compound  symmetry  system  theory  remark  result  lab value
europium diselenide (EuSe2)  I4/mmm, No. 139  -  PBEsol+SOC  -  maximum atom-resolved spin moment 6.290 μB; maximum absolute site-resolved orbital moment m_orb 0.637 μB; energy difference ΔE with respect to the P4/nmm phase 14.94 meV per atom  -
Ni2ZrSnO6  R3, No. 146  spins alternating (0001) planes  r²SCAN  -  maximum atom-resolved spin moment 1.616 μB; total energy relative to the FM-initialised calculation -29.90 meV per Ni atom  -
NaTlMnH6  F-43m, No. 216  -  WC  not the ground state  maximum atom-resolved spin moment 2.812 μB  -
RuAgF6  P-31c  -  B1WC  -  maximum atom-resolved spin moment 2.181 μB  -
calcite-type FeBO3  R-3c  +2% uniaxial strain along [0001], other dimensions held  LDA  -  maximum atom-resolved spin moment 4.025 μB  unstrained FeBO3 (R-3c): ordered moment = 4.7 μB (for Fe, 77 K)
NiWO4  P2/c  spins parallel  PBEsol+U  doubtful: the cell isn't fully relaxed  maximum atom-resolved spin moment 1.802 μB  NiWO4 (P2/c): ordered moment = 2.25 μB (for Ni, by neutron diffraction, on a single crystal)
Sm3S4  I-43d  on the lattice of La3S4  r²SCAN  -  maximum atom-resolved spin moment 5.148 μB  -
wolframite-type manganese molybdate  -  -  MS-PBEl  -  maximum atom-resolved spin moment 4.416 μB  -
CsRbVF2Br4  I-4m2, No. 119  -  MS2  -  maximum atom-resolved spin moment 0.947 μB  -
PbMn2F6  P-31m, No. 162  -  HSE  -  maximum atom-resolved spin moment 4.645 μB  -
C16H24Cl4CuN2  C2, No. 5  -  rVV10  -  maximum atom-resolved spin moment 0.501 μB  -
PrAgO3  R-3c  -  SOGGA  doubtful: the run may have ended in a false, metastable or unconverged electronic or spin state  maximum atom-resolved spin moment 0.000 μB  -
Nd2MnO4  I4/mmm, No. 139  -  PBEsol+U  -  maximum atom-resolved spin moment 3.047 μB  -
La2NiO4  I4/mmm, No. 139  -  HISS  -  maximum atom-resolved spin moment 1.683 μB  La2NiO4 (phase not stated): ordered moment = 1.68 μB (for Ni, neutron diffraction)
Cs4IrS4  C2/m, No. 12  -  TASK  not the ground state  maximum atom-resolved spin moment 1.564 μB  -
FeBi2F8  C2/m, No. 12  -  HSE  -  maximum atom-resolved spin moment 3.595 μB  -
Sr2HfNiO6  P4/mmm, No. 123  -  MS0  -  maximum atom-resolved spin moment 0.734 μB  -
Ag2MnTeO6  R3, No. 146  -  LDA+U  -  maximum atom-resolved spin moment 3.088 μB  -
Cu2Ti3O8  C2/m, No. 12  -  HSE  -  maximum atom-resolved spin moment 0.749 μB  -
zircon gadolinium vanadate  -  -2.4% uniaxial strain along [001]  PBEsol+U+SOC  -  maximum atom-resolved spin moment 6.807 μB; maximum absolute site-resolved orbital moment m_orb 0.007 μB  -
diaboleite (H4Pb2CuO4Cl2)  -  -  r²SCAN  -  maximum atom-resolved spin moment 0.671 μB; median photon energy of the optical transitions 7.397 eV  -
CdCoF5  Immm, No. 71  spins alternating (001) planes  SCAN  -  maximum atom-resolved spin moment 3.260 μB  -
CuMoO4-III  P-1  -2% biaxial strain in the (001) plane  r²SCAN  -  maximum atom-resolved spin moment 0.663 μB; strain energy 6.266 meV per atom; average in-plane stress (σxx + σyy)/2 (tensile > 0) -4.358 GPa  -
PbMoF6  P312  +3% uniaxial strain along [0001], other dimensions held  sX-LDA  -  maximum atom-resolved spin moment 1.808 μB  -